{"formula": "SrB2F8", "sg": "C2/m, monoclinic", "case": "Al_{B} center, 1 out of 8", "xc": "DFT (PBEsol)", "calculated widest gap near the Fermi level [eV]": 7.769, "calculated gap between filled and empty levels [eV]": 7.769}
{"formula": "SnGe2", "sg": "Cm, monoclinic", "case": "As_{Ge} center (site 6 of 8), 1 out of 24", "xc": "DFT (PBEsol)", "density of states within about 0.4 eV of the Fermi level [states/eV per atom]": 0.194}
{"formula": "IrPtGe4", "sg": "I41/amd", "xc": "DFT (r2SCAN)", "formation energy [eV/atom]": -0.27}
{"formula": "SnRu2Cr", "sg": "R-3m, rhombohedral", "case": "vanadium substituting for Cr, 1 out of 8", "xc": "MGGAC", "remark": "doubtful: the average over energy may be far from the value at the Fermi level itself, and can even change the other way", "density of states within about 0.4 eV of the Fermi level [states/eV per atom]": 0.440}
{"formula": "Nb5Ta3N8", "sg": "P3m1, trigonal", "xc": "TPSS", "density of states within about 0.4 eV of the Fermi level [states/eV per atom]": 0.119}
{"formula": "Ag2Cu3", "sg": "I4/mmm", "case": "(101) surface, 8.2 Å film", "xc": "r2SCAN+SOC", "remark": "doubtful: it includes the strain energy of another functional's geometry", "surface energy [J/m2]": 1.42}
{"formula": "Sr6SiSn2", "sg": "P31m", "case": "neutral Sn vacancy, 27-atom cell", "xc": "revM06", "remark": "doubtful: a hybrid seldom loses a moment, so this one has probably kept a false state from its start", "calculated widest gap near the Fermi level [eV]": 1.591, "calculated gap between filled and empty levels [eV]": 1.591, "net spin moment of the cell [μB]": 0.000, "largest spin moment on one atom [μB]": 0.000}
{"formula": "Cu5Ag(110) surface", "sg": "P4/mmm, tetragonal", "case": "film thickness 3.7 Å", "xc": "DFT (LDA)", "remark": "doubtful: it includes the strain energy of another functional's geometry", "surface energy [J/m2]": 2.11}
{"formula": "Ti4CoIr3", "sg": "Cmmm", "xc": "DFT (PBEsol)", "magnetic moment [μB/atom]": 0.15}
{"formula": "BiAgLa2", "sg": "P4/mmm, tetragonal", "case": "Cu_{Ag} center, 1 out of 8", "xc": "optB88-vdW", "density of states within about 0.4 eV of the Fermi level [states/eV per atom]": 0.837}
{"formula": "Sn2GaFe5", "sg": "Cmmm, orthorhombic", "xc": "DFT (PBEsol)", "density of states within about 0.4 eV of the Fermi level [states/eV per atom]": 1.025, "spin polarisation near the Fermi level [%]": -47.97, "largest spin moment on one atom [μB]": 2.438}
{"formula": "RuSc6Te2", "sg": "P31m, trigonal", "case": "P_{Te} center, 1 out of 6", "xc": "optPBE-vdW", "density of states within about 0.4 eV of the Fermi level [states/eV per atom]": 0.948}
{"formula": "PtCo3", "sg": "I4/mmm, tetragonal", "xc": "MEAM (force field)", "elastic constant C44 [GPa]": 92.03, "Poisson's ratio (Hill average)": 0.334, "longitudinal speed of sound in a polycrystal [km/s]": 5.079, "transverse speed of sound in a polycrystal [km/s]": 2.534, "elastic Debye temperature [K]": 364.4}
{"formula": "cubic PdSe2", "case": "Pb_{Pd} center, 1 out of 8", "xc": "WC", "remark": "doubtful", "substitution energy [eV]": 0.87}
{"formula": "SnHgLa4Ag2", "sg": "Pmmm, orthorhombic", "case": "As_{Sn} center, 1 out of 4", "xc": "hybrid DFT (HSE06)", "density of states within about 0.4 eV of the Fermi level [states/eV per atom]": 0.727}
{"formula": "SrCaZn2Si2", "sg": "P-3m1", "case": "(11-20) surface, 4.2 Å film", "xc": "BEEF-vdW", "work function [eV]": 3.20}
{"formula": "MnBaF4(010) surface", "sg": "Cmc21, orthorhombic", "case": "film thickness 7.5 Å", "xc": "HSEsol", "remark": "not the ground state", "calculated band gap [eV]": 4.46}
{"formula": "RuAgCu2", "sg": "P3m1", "case": "(11-20) surface, 6.6 Å film", "xc": "DFT (PBEsol)", "magnetic moment [μB/atom]": 0.00}
{"formula": "SrBaSiO4", "sg": "P21/m, monoclinic", "xc": "optB88-vdW", "calculated widest gap near the Fermi level [eV]": 4.636, "calculated gap between filled and empty levels [eV]": 4.636}
{"formula": "SbN2F5", "sg": "Immm, orthorhombic", "case": "As_{N} center, 1 out of 8", "xc": "HSE06+D3", "lattice constant a [Å]": 4.048, "lattice constant b [Å]": 8.094, "lattice constant c [Å]": 8.968, "mean distance from the doped site to its nearest neighbour [Å]": 1.598, "change in volume per atom [%]": 4.999}
{"formula": "CsIn5S8", "sg": "C2/m", "case": "neutral S vacancy (site 2 of 4), 28-atom cell", "xc": "DD-RSH-CAM", "calculated widest gap near the Fermi level [eV]": 1.920, "calculated gap between filled and empty levels [eV]": 1.920}
{"formula": "InAl5P6", "sg": "C222", "case": "neutral In-on-P antisite (next to 4 Al), 24-atom cell", "xc": "revTPSS", "calculated widest gap near the Fermi level [eV]": 0.326, "calculated gap between filled and empty levels [eV]": 0.000}
{"formula": "NbScSi(100) surface", "sg": "P4/nmm, tetragonal", "case": "film thickness 3.8 Å", "xc": "hybrid DFT (HSE06)", "work function [eV]": 3.40}
{"formula": "Sr2Ni3", "sg": "P-3m1", "case": "(10-10) surface, 3.5 Å film", "xc": "r2SCAN+rVV10", "surface energy [J/m2]": 1.25}
{"formula": "AlIn3N2As2(010) surface", "sg": "Cm, monoclinic", "case": "film thickness 5.5 Å", "xc": "hybrid DFT (HSE06)", "calculated smallest direct gap [eV]": 1.156}
{"formula": "RuW2Ta3(110) surface", "sg": "P4/mmm, tetragonal", "case": "film thickness 4.5 Å", "xc": "r2SCAN+SOC", "remark": "doubtful: it includes the strain energy of another functional's geometry", "surface energy [J/m2]": 3.02}
{"formula": "Al4ZrHf", "sg": "F-43m, cubic", "case": "V_{Hf}^0 center, 24 atoms per supercell", "xc": "DFT (PBEsol)", "density of states within about 0.4 eV of the Fermi level [states/eV per atom]": 0.423}
{"formula": "chalcopyrite SnZnP2", "case": "Ag_{Zn} center, 1 out of 8", "xc": "hybrid DFT (HSE06)", "calculated widest gap near the Fermi level [eV]": 1.365, "calculated gap between filled and empty levels [eV]": 0.000, "experiment": "undoped SnZnP2 (I-42d): band gap = 1.67 eV (295 K, band-to-band photoluminescence)"}
{"formula": "InRh5Ta4(110) surface", "sg": "P4/mmm, tetragonal", "case": "film thickness 6.1 Å", "xc": "WC", "remark": "doubtful: it includes the strain energy of another functional's geometry", "surface energy [J/m2]": 2.57}
{"formula": "AlCl3", "sg": "R-3, rhombohedral", "case": "two-dimensional crystal, 3L", "xc": "r2SCAN+rVV10", "electron affinity [eV]": 2.14}
{"formula": "LaZrNi8B2", "sg": "P6/mmm", "case": "neutral La-on-Ni antisite (6-fold site), 36-atom cell", "xc": "vdW-DF", "density of states within about 0.4 eV of the Fermi level [states/eV per atom]": 0.574}
{"formula": "MoWS2Se2", "sg": "C2/m, monoclinic", "case": "two-dimensional crystal, 2L", "xc": "rVV10", "ionization potential [eV]": 5.87}